First-principles data

Y2Sc2AlN5 (#12) | PBEsol | calculated band gap: 0.2 eV
wurtzite MgO (P63mc) | GW (G0W0@PBE) | calculated band gap: 5.6 eV; vs experiment: MgO (magnesia, Fm-3m): band gap = 7.8 eV
Li2O (#224) | WC | calculated band gap: 2.7 eV; vs experiment: Li2O (Fm-3m): band gap = 8.0 eV
CuAlSiSe4 (#82), +3% biaxial strain parallel to (001) | PW91+U | calculated band gap: 1.9 eV
Mo3P (#121) | TPSS | calculated band gap: 0.0 eV; vs experiment: band gap = 0 eV (a metal, no gap)
Ga3Al2As4Sb (R3m) | LDA (remark: doubtful: so small a gap may close between the k-points) | calculated band gap: 0.1 eV
Pb2ZrSnO6 (Fm-3m) | HSE06 | calculated band gap: 3.7 eV
Al3As2Sb (#44), +2% biaxial strain parallel to (001) | PBEsol | calculated band gap: 1.0 eV
Li8HfO6 (#148), uniaxial strain ∥ [0001]: +3% | PBE | calculated band gap: 5.3 eV
LiH2N (#56) | PBE+D3 | calculated band gap: 3.1 eV
B2NP (#160) | PBEsol (remark: doubtful: the gap is so narrow that the bands may be crossed or inverted) | calculated band gap: 0.1 eV
Sc6HgAlC2 (#123) | PBEsol | calculated band gap: 0.0 eV